In experiments on unstrained K2Si2O5 (Cc), the volume is 15.15 Å³/atom (150 K, diffraction). tetragonal potassium disilicate (I4$_{1}$/a) (+2% equibiaxial strain in (110)) was studied in PBEsol, where its V/N equals 16.6 Å3/atom.
monoclinic Mg$_{10}$TlIn (C2) was studied in r²SCAN, where its V/N equals 22.5 Å3/atom.
Sr2ScNbO6 (P4/mmm) was studied in PBEsol, where its V/N equals 13.1 Å3/atom.
tetragonal HfSnSe$_{4}$ (P-4m2) was studied in SevenNet-0 (machine-learned potential), where its V/N equals 24.9 Å3/atom.
Within PBE, orthorhombic TlGaPAs (Pmm2) (-0.75% equibiaxial strain in (001)) is found to have a V/N of 25.9 Å3/atom.
orthorhombic GaAl$_{4}$P$_{3}$As$_{2}$ (Imm2) was studied in PBE, where its V/N equals 21.9 Å3/atom.
Within PBE, orthorhombic Nb$_{3}$W$_{4}$Mo (Cmm2) (+1% equibiaxial strain in (001)) is found to have a V/N of 16.9 Å3/atom.
Within PET-OMat-S+D3(BJ) (machine-learned potential), hexagonal Y$_{2}$InGaO$_{6}$ (P-6m2) (uniaxially strained by +1% along [1-100]) is found to have a V/N of 13.5 Å3/atom.
Within PBEsol, trigonal MgZn$_{3}$O$_{4}$ (P3m1) (+1.2% equibiaxial strain in (0001)) is found to have a V/N of 12.0 Å3/atom.
Within rigid-ion Morse (force field), trigonal Zn$_{2}$NiO$_{3}$ (P-3m1) is found to have a V/N of 9.1 Å3/atom.
Ca3BiPAs2 (P-6m2) was studied in PBEsol, where its V/N equals 35.0 Å3/atom.
Within MACE-MPA-0+D3(BJ) (machine-learned potential), trigonal W$_{4}$SSe$_{7}$ (P3m1) is found to have a V/N of 20.3 Å3/atom.
Within PBE+U, Gd4CdCoS8 (F-43m) is found to have a V/N of 25.3 Å3/atom.
Within LDA, trigonal WNb$_{2}$ (P-3m1) is found to have a V/N of 16.5 Å3/atom.
Within PET-MAD-S 1.6 (machine-learned potential), hexagonal Be$_{5}$Sc (P6/mmm) (-1.5% equibiaxial strain in (0001)) is found to have a V/N of 10.1 Å3/atom.
Within PET-OMat-S (machine-learned potential), monoclinic InGaAsSb (Cm) (+3% equibiaxial strain in (010)) is found to have a V/N of 31.1 Å3/atom.
As measured, unstrained NaNbS2 (P63/mmc) has a volume of 17.81 Å³/atom (diffraction). hexagonal NaNbS$_{2}$ (P6$_{3}$/mmc) (+3% equibiaxial strain in (10-10)) was studied in PBEsol, where its V/N equals 18.4 Å3/atom.
In the lab, Si (Fd-3m) shows a volume of 20.02 Å³/atom (300 K, diffraction). silicon was studied in LDA, where its V/N equals 19.6 Å3/atom.
trigonal YGe$_{2}$InTe$_{5}$ (P3m1) was studied in optB88-vdW, where its V/N equals 30.9 Å3/atom.
NbW3Si8 (C2/m) was studied in MACE-MPA-0 (machine-learned potential), where its V/N equals 13.7 Å3/atom.
In experiments on InSb (F-43m), the volume is 34.12 Å³/atom (diffraction). Within PET-OMAD-S (machine-learned potential), monoclinic indium(III) antimonide (C2/m) is found to have a V/N of 26.2 Å3/atom.
Within PBE+U, monoclinic K$_{4}$CoO$_{3}$ (Cc) is found to have a V/N of 21.2 Å3/atom.
Within LDA, trigonal MnFe$_{5}$Se$_{6}$ (P-3m1) is found to have a V/N of 13.6 Å3/atom.
Ga4PAs3 (R3m) was studied in PET-OMat-S (machine-learned potential), where its V/N equals 23.1 Å3/atom.
Within r²SCAN, trigonal AlGaN$_{2}$ (P3m1) (-3% equibiaxial strain in (11-20)) is found to have a V/N of 10.5 Å3/atom.
Within PBE, TiSi3O8 (P2/m) is found to have a V/N of 8.7 Å3/atom.
When IrSi (Pnma) at ambient pressure is measured, the volume is 13.99 Å³/atom (diffraction). Within r²SCAN, cubic iridium monosilicide (F-43m) (under 12 GPa pressure) is found to have a V/N of 17.5 Å3/atom.
Within TPSS, tetragonal RuAl$_{2}$ (I4/mmm) is found to have a V/N of 13.8 Å3/atom.
Ga3As2Sb (P3m1) was studied in PBEsol, where its V/N equals 24.6 Å3/atom.
Within SevenNet-0 (machine-learned potential), orthorhombic MoCr$_{3}$O$_{8}$ (Cmmm) is found to have a V/N of 10.7 Å3/atom.
Within PET-OMat-S (machine-learned potential), Pb4CdSeTe4 (R3m) is found to have a V/N of 32.9 Å3/atom.
Experimentally, unstrained ZrO2 (Pca21) has a volume of 11.28 Å³/atom (diffraction). Within PET-MAD-S 1.6 (machine-learned potential), ferroelectric orthorhombic zirconium oxide (uniaxially strained by +1.5% along [010]) is found to have a V/N of 11.4 Å3/atom.